In the lab, IrNiO6Sr3 (R-3c) shows an ordered moment of 1.5 μB (rhombohedral chain structure (K4CdCl6-type), for Ni, 2 K, neutron powder diffraction). We ran HSE06 on IrNiO6Sr3 [R-3c, #167] and found that its calculated widest gap in the density of states around EF is 1.406 eV, its calculated energy gap between occupied and unoccupied states is 1.378 eV and its maximum site-projected spin moment is 1.700 μ_B.